Calculations on cobalt(II) sulfide (CoS) [P4/nmm, No. 129] with DFT (r2SCAN) yield a magnetic moment of 0.3 μB per atom.

Calculations on CrCu3 [Fm-3m, No. 225] with hybrid DFT (HSE06) (remark: not the ground state) yield a magnetic moment of 1.0 μB per atom.

Calculations on Mo3PtSe8 [R-3, No. 148] with DFT-LDA yield a magnetic moment of 0.3 μB per atom.

Calculations on GdFe2Si2 [I4/mmm, No. 139] with WC yield a magnetic moment of 1.4 μB per atom.

Calculations on WCr5 [Cmmm, No. 65] with DFT (r2SCAN) (remark: doubtful) yield a magnetic moment of 0.0 μB per atom.

Calculations on Cs2CoRhS4 [Imm2, No. 44] with DFT (PBEsol) yield a magnetic moment of 0.1 μB per atom.

Calculations on BaCoSiO6 [P312, No. 149] with DFT (r2SCAN) (remark: not the ground state) yield a magnetic moment of 0.3 μB per atom.

Calculations on FePSe [Pmn21] with PBEsol+SOC yield a magnetic moment of 0.2 μB per atom.

Experiment gives unstrained Fe3Ge (Fm-3m) a saturation moment per atom of 1.323 μB (saturation magnetisation). With hybrid DFT (HSE06), we obtain for D03 Fe3Ge ((110) biaxial strain, ε = +3%) (remark: doubtful: the cells may be in different spin or electronic states, so their differences needn't come from the stated change) a magnetic moment of 2.1 μB per atom.

Calculations on CoAl2Cu [P4/mmm, No. 123] with DFT-LDA yield a magnetic moment of 0.1 μB per atom.

With AM05, we obtain for Ba2SrRuS6 [R-3, No. 148] (remark: not the ground state) a magnetic moment of 0.3 μB per atom.

Calculations on θ-manganese mononitride (+2.4% biaxial strain in (001), no Poisson relaxation) with optPBE-vdW yield a magnetic moment of 0.0 μB per atom.

With LAK, we obtain for VCrIr3Co3 [P-6m2, No. 187] (remark: doubtful: the cells may be in different spin or electronic states, so their differences needn't come from the stated change) a magnetic moment of 0.9 μB per atom.

Calculations on TaRuNi4 [F-43m] with AM05 yield a magnetic moment of 0.2 μB per atom.

Calculations on TaVTi4Ga2 [I4/mmm, No. 139] ((001) biaxial strain, ε = +2%) with hybrid DFT (HSE06) yield a magnetic moment of 0.4 μB per atom.

Measurements on Co2MnSn (Fm-3m) find a saturation moment per atom of 1.24 μB (low temperature compared to Tc, SQUID magnetometry). With DFT (r2SCAN), we obtain for Heusler Co2MnSn a magnetic moment of 1.3 μB per atom.

With DFT-LDA, we obtain for CoPt2Ni [P4/mmm] a magnetic moment of 0.8 μB per atom.

With SCAN, we obtain for NaFeO6Br [P312, No. 149] (fixed NaFeO6I cell) a magnetic moment of 0.2 μB per atom.

With DFT (PBEsol), we obtain for Cd4MnSe2Te3 [Imm2, No. 44] (remark: not the ground state) a magnetic moment of 0.5 μB per atom.

Calculations on PdNi2Ga [P4/mmm, No. 123] ((110) biaxial strain, ε = -1.6%) with DFT (r2SCAN) yield a magnetic moment of 0.2 μB per atom.

As measured, unstrained MnCoGe (P63/mmc) has a net moment of 0.927 μB/atom. With AM05, we obtain for hexagonal MnCoGe [P63/mmc] (+0.8% biaxial strain in the (10-10) plane) a magnetic moment of 1.1 μB per atom.

Experimentally, unstrained TiFeCoSi (F-43m) has a saturation moment per atom of 0.3108 μB (magnetometry). Calculations on TiFeCoSi [F-43m, No. 216] ((001) biaxial strain, ε = +0.75%) with LAK yield a magnetic moment of 0.2 μB per atom.

Measurements on Fe0.5Co0.5 (Pm-3m) find a saturation moment per atom of 2.42 μB (magnetization). Calculations on FeCo [Amm2, No. 38] with AM05 (remark: doubtful: the cells may be in different spin or electronic states, so their differences needn't come from the stated change) yield a magnetic moment of 0.0 μB per atom.

With WC, we obtain for Y2Co2In [Immm, No. 71] a magnetic moment of 0.1 μB per atom.

With optB86b-vdW+SOC, we obtain for Fe9Zn2Cd [Cmmm, No. 65] (remark: doubtful) a magnetic moment of 0.8 μB per atom.

Calculations on VInAsF6 [P3] (on the lattice of VInSbF6) with DFT (PBEsol) yield a magnetic moment of 0.3 μB per atom.

Calculations on AgCr4NiSe8 [F-43m] with hybrid DFT (HSE06) (remark: doubtful) yield a magnetic moment of 0.7 μB per atom.

With PBEsol+SOC, we obtain for Zn5NiO6 [C2/m, No. 12] a magnetic moment of 0.2 μB per atom.

Calculations on NaVCl3 [P63/mmc, No. 194] with DFT (r2SCAN) (remark: not the ground state) yield a magnetic moment of 0.6 μB per atom.

With DFT (PBEsol), we obtain for VCrRu2 [P4/mmm, No. 123] a magnetic moment of 0.6 μB per atom.

With DFT (PBEsol), we obtain for MnFeNi [Imm2, No. 44] (remark: doubtful) a magnetic moment of 0.0 μB per atom.

With DFT (PBEsol), we obtain for PtNi5 [P2/m, No. 10] a magnetic moment of 0.6 μB per atom.